Computed values

| formula | symmetry | system | expt. | theory | remark | result |
|---|---|---|---|---|---|---|
| trigonal selenium | P3_121 | (10-10) in-plane biaxial strain of -2% | - | PET-OMat-S+D3(BJ) (machine-learned potential) | - | strain energy Es 2.581 meV per atom; average in-plane normal stress (+ tensile, − compressive) -0.850 GPa |
| Sr2Zn | I4/mmm | - | - | rMS-RPBEl | - | enthalpy of formation -0.09 eV atom⁻¹ |
| GaB3N4 | P-43m | - | - | r2SCAN meta-GGA | - | me* 0.49 mₑ |
| magnesium arsenide (MgAs2) | I4_122 | - | - | DFT-LDA | - | atomic volume 22.9 A^3/atom |
| Nb-Mo compound Nb6Mo | C2/m | - | - | r2SCAN meta-GGA | without LO-TO splitting | highest-frequency Γ mode without LO–TO splitting 219 cm-1 |
| magnesium mercury sulfide (MgHg3S4) | P-43m | - | - | DFT (PBEsol) | - | atomic volume 24.6 A^3/atom |
| Sc-In-Al compound Sc4InAl | P-6m2 | - | - | TM | - | atomic volume 21.8 A^3/atom |
| cesium nitrate | Pmmn | - | - | r2SCAN meta-GGA | - | calculated lowest direct band-gap energy E_dir 3.622 eV |
| MoCo2 | Immm | - | - | PET-OMat-S (machine-learned potential) | without LO-TO splitting | highest-frequency Γ mode without LO–TO splitting 215 cm-1 |
| zinc-blende beryllium sulphide | F-43m | (110) in-plane biaxial strain of -0.75% | - | r2SCAN meta-GGA | - | calculated lowest direct band-gap energy E_dir 6.155 eV |
| Sc3Sb2Se | Immm | -3.6% uniaxial strain along [100] | - | r²SCAN+SOC | - | mean density of states in a window of roughly ±0.2 eV centred on EF 0.362 states/eV per atom; strain energy Es 9.780 meV per atom; axial stress under uniaxial loading (tensile positive) -3.692 GPa |
| LuRb2SbTe4 | P2/m | - | - | optB88-vdW | - | enthalpy of formation -1.04 eV atom⁻¹ |
| emplectite BiCuS2 | - | at p = 3 GPa | BiCuS2 (Pnma) at ambient pressure: band gap 1.65 eV | r2SCAN meta-GGA | - | calculated lowest direct band-gap energy E_dir 0.955 eV |
| TlSeS | P2_1/c | - | - | PET-OMat-S (machine-learned potential) | - | atomic volume 30.7 A^3/atom |
| scheelite-type calcium molybdate | I4_1/a | (110) in-plane biaxial strain of +0.5% | unstrained CaMoO4 (I41/a): volume 12.98 Å³/atom (diffraction) | MACE-MPA-0 (machine-learned potential) | - | atomic volume 13.9 A^3/atom |
| Al2S3 | C2/m | -1% biaxial strain in the (001) plane | - | MACE-MPA-0+D3(BJ) (machine-learned potential) | without LO-TO splitting | highest-frequency Γ mode without LO–TO splitting 533 cm-1 |
| yttrium bismuth oxide (Y2BiO2) | I4/mmm | (100) in-plane biaxial strain of -2.4% | - | DFT (PBEsol) | without LO-TO splitting | highest-frequency Γ mode without LO–TO splitting 545 cm-1 |
| K2NiF4-type barium orthostannate | - | - | - | rigid-ion Morse (force field) | - | softest optical mode frequency at q = 0 (negative if unstable) 86.60 cm-1 |
| CuAgGa2Br8 | C2 | at 3 GPa | - | r2SCAN meta-GGA | - | softest optical mode frequency at q = 0 (negative if unstable) 30.78 cm-1; direction-averaged optical dielectric constant 3.965; directionally averaged long-wavelength refractive index 1.991 |
| Cs2K2ZnBiP | R3m | - | - | DFT-LDA | - | ω_max(Γ) of the simulation cell 396.4 cm-1 |
| PbZn3TeS3 | Pm | - | - | r2SCAN meta-GGA | - | me* 0.38 mₑ |
| KRbMg2Bi2 | P4mm | - | - | GW (G0W0 from r²SCAN) | - | calculated lowest direct band-gap energy E_dir 1.250 eV |
| Zr-Ni-Au-Al compound ZrNiAuAl | P-6m2 | - | - | EAM (force field) | - | elastic modulus C11 110.1 GPa; elastic modulus C12 110.0 GPa; elastic modulus C13 87.59 GPa; elastic modulus C33 183.1 GPa; elastic modulus C44 23.54 GPa |
| Al3InN2As2 | P3m1 | - | - | r²SCAN+SOC | - | calculated Eg 0.00 eV |
| rock-salt scandium mononitride | - | ε_[111] = +3%, uniaxial | - | WC | - | mean density of states in a window of roughly ±0.2 eV centred on EF 0.027 states/eV per atom |
| AlAgSiTe4 | I-4 | - | - | HSE06 hybrid DFT | - | calculated Eg 1.91 eV |
| Zn3Mg2Se4Te | Imm2 | at p = 2 GPa | - | DFT (PBEsol) | - | atomic volume 24.1 A^3/atom |
| Sr-Hf-Ti-Pt compound Sr3Hf2TiPt6 | Cmmm | - | - | OFR2 | - | enthalpy of formation -0.89 eV atom⁻¹ |
| tellurium dioxide | C2 | (100) in-plane biaxial strain of -3% | unstrained TeO2 (alpha-TeO2 tetragonal, P41212): highest zone-centre phonon 784 cm⁻¹ (single crystal, polarized Raman) | DFT (PBEsol) | doubtful: it relaxed to a cell whose proportions differ from the given one's by over 8%; without LO-TO splitting | highest-frequency Γ mode without LO–TO splitting 734 cm-1 |
| SrCa3Sn2O8 | Pm | - | - | DFT (PBEsol) | - | VRH shear modulus G 62.51 GPa; Young's modulus (Voigt–Reuss–Hill average) 160.4 GPa; ω_max(Γ) of the simulation cell 593.7 cm-1; mixing enthalpy with respect to Pbam Ca2SnO4 and Pbam Sr2SnO4 6.128 meV per atom; Poisson's ratio (Voigt–Reuss–Hill average) 0.283; polycrystalline longitudinal elastic wave velocity vl 6.368 km s⁻¹ |
| calcium metavanadate | C2/m | - | - | HSE06 hybrid DFT | - | calculated lowest direct band-gap energy E_dir 4.531 eV |
| AgCaBaNaBr6 | R3 | - | - | r²SCAN+D3(BJ)-ATM | - | direction-averaged optical dielectric constant 3.137; directionally averaged long-wavelength refractive index 1.771; linear birefringence (e-ray index minus o-ray index) -0.003 |